Formula & Space group & Case & Method & Remark & Result & experiment \\
\hline
Ag$_{3}$BiGa$_{2}$Se$_{6}$ & I$\bar{4}$ & - & r2SCAN & - & calculated minimum direct energy gap 1.374 eV & - \\
chalcopyrite cadmium germanium phosphide & I$\bar{4}$2d & - & HSE06 & - & calculated minimum direct energy gap 1.723 eV & band gap 1.8 eV \\
Cu2ZnSnS2Se2 & Fmm2 & - & HSE06 & - & calculated minimum direct energy gap 0.908 eV & - \\
zinc blende cadmium selenide & - & +2.4% biaxial strain in the (110) plane, other dimensions held & mBEEF & - & calculated minimum direct energy gap 1.046 eV & unstrained CdSe (sphalerite, F-43m): band gap 1.7 eV (300 K, direct) \\
Hg$_{6}$S$_{5}$Se & P31m & on the lattice of Cd6S5Se & HSE06 & - & calculated minimum direct energy gap 0.389 eV & - \\
magnesium selenide (MgSe) & I$\bar{4}$3m & - & GW (G0W0 from HSE06) & - & calculated minimum direct energy gap 5.130 eV; median of the optical transition energies 8.516 eV & MgSe (zinc blende, F-43m): band gap 4.05 eV (300 K) \\
Ga2ScAl3N4P2 & Cm & - & CAM-B3LYP & - & calculated minimum direct energy gap 3.838 eV & - \\
Zr$_{4}$Pd$_{4}$In$_{2}$BiSb & I$\bar{4}$ & +0.5% biaxial strain in the (001) plane & HSE06 & - & calculated minimum direct energy gap 0.646 eV; E(ε) − E(0) 0.561 meV atom⁻¹; mean biaxial stress (tension positive) 0.950 GPa & - \\
C$_{4}$H$_{10}$F$_{4}$SnS$_{2}$ & P2$_{1}$/c & - & HSE06+D3 & - & calculated minimum direct energy gap 5.624 eV & - \\
C$_{32}$H$_{30}$O$_{8}$S$_{2}$ & P$\bar{1}$ & at 0.5 GPa & r²SCAN+D3(BJ) & - & calculated minimum direct energy gap 0.787 eV & - \\
KrF$_{3}$ & P2$_{1}$/c & at 1 GPa & GW (G0W0 from PBEsol) & - & calculated minimum direct energy gap 6.257 eV & - \\
bismuth germanate (Bi$_{4}$Ge$_{3}$O$_{12}$) & I4/mmm & - & GW (G0W0 from PBEsol) & - & calculated minimum direct energy gap 3.332 eV & Bi4Ge3O12 (eulytite, I-43d): band gap 4.1 eV (298 K, approximate value) \\
Ba4Ta2O9 & P63/m & -1.2% uniaxial strain along [1-100] & HSE06 & - & calculated minimum direct energy gap 5.589 eV & - \\
Ba6SSe3Te2 & C2/m & -2.4% biaxial strain in the (100) plane & PBEsol & - & calculated minimum direct energy gap 1.460 eV & - \\
RbLiMoO4 & P63 & - & r2SCAN & - & calculated minimum direct energy gap 4.986 eV & - \\
Mn$_{4}$Si$_{7}$ & P$\bar{4}$c2 & - & HSE06 & - & calculated minimum direct energy gap 1.512 eV & Mn4Si7 (P-4c2): smallest direct gap 0.9 eV (film, optical absorption) \\
Ba$_{2}$GaNbO$_{6}$ & P4/mmm & -2.4% uniaxial strain along [100], other dimensions held & HSE06 & - & calculated minimum direct energy gap 2.540 eV; E(ε) − E(0) 8.077 meV atom⁻¹; σ (uniaxial, tension positive) -8.580 GPa & - \\
Sn2WMoS8 & P3m1 & -1% uniaxial strain along [1-100] & r²SCAN+D3(BJ) & doubtful: the gap is so narrow that the bands may be crossed or inverted & calculated minimum direct energy gap 1.036 eV & - \\
C18H8N4O2 & C2/m & at 1.5 GPa & HSE06+D3 & - & calculated minimum direct energy gap 2.739 eV & - \\
ordered chalcopyrite zinc tin phosphide & - & -1% biaxial strain in the (001) plane & HSE06 & - & calculated minimum direct energy gap 1.737 eV; median of the optical transition energies 5.077 eV; E(ε) − E(0) 1.721 meV atom⁻¹; mean biaxial stress (tension positive) -1.177 GPa & unstrained ZnSnP2 (I-42d): band gap 1.66 eV (298 K, direct) \\
Ga3BAs4 & Cm & - & PBEsol & - & calculated minimum direct energy gap 0.305 eV & - \\
scandium(III) telluride (Sc$_{2}$Te$_{3}$) & Fddd & - & SCAN0 & - & calculated minimum direct energy gap 1.503 eV & - \\
Fr2TeCl6 & Fm-3m & - & CAM-B3LYP & - & calculated minimum direct energy gap 6.345 eV; median of the optical transition energies 12.24 eV & - \\
wurtz-stannite Cu$_{2}$HgSiS$_{4}$ & - & - & B1WC & - & calculated minimum direct energy gap 1.595 eV & - \\
Mg$_{2}$AlSbN$_{4}$ & Pmn2$_{1}$ & +0.75% uniaxial strain along [001] & PBEsol & - & calculated minimum direct energy gap 1.626 eV & - \\
PtSeO$_{4}$ & Cmcm & - & evGW@r²SCAN & - & calculated minimum direct energy gap 1.572 eV & - \\
ordered Ga$_{0.4}$Al$_{0.6}$As$_{0.2}$Sb$_{0.8}$ & Cm & -2% uniaxial strain along [010] & HSE06 & - & calculated minimum direct energy gap 1.113 eV; E(ε) − E(0) 3.323 meV atom⁻¹; σ (uniaxial, tension positive) -1.905 GPa & - \\
Rb4K8SbAsBi2 & Imm2 & at 4 GPa & HSE06 & - & calculated minimum direct energy gap 1.140 eV & - \\
Cd2Zn3Se5 & I-4m2 & - & HSE06 & - & calculated minimum direct energy gap 1.902 eV & - \\
Pb$_{2}$Hg$_{2}$ZnTe$_{5}$ & I$\bar{4}$m2 & - & B3PW91 & - & calculated minimum direct energy gap 1.526 eV & - \\
gamma-magnesium hydride & Pbcn & +0.8% uniaxial strain along [010] & LDA & - & calculated minimum direct energy gap 3.508 eV & - \\
Ga$_{4}$B$_{3}$As$_{7}$ & R3m & +2% biaxial strain in the (0001) plane & LDA & - & calculated minimum direct energy gap 0.178 eV & - \\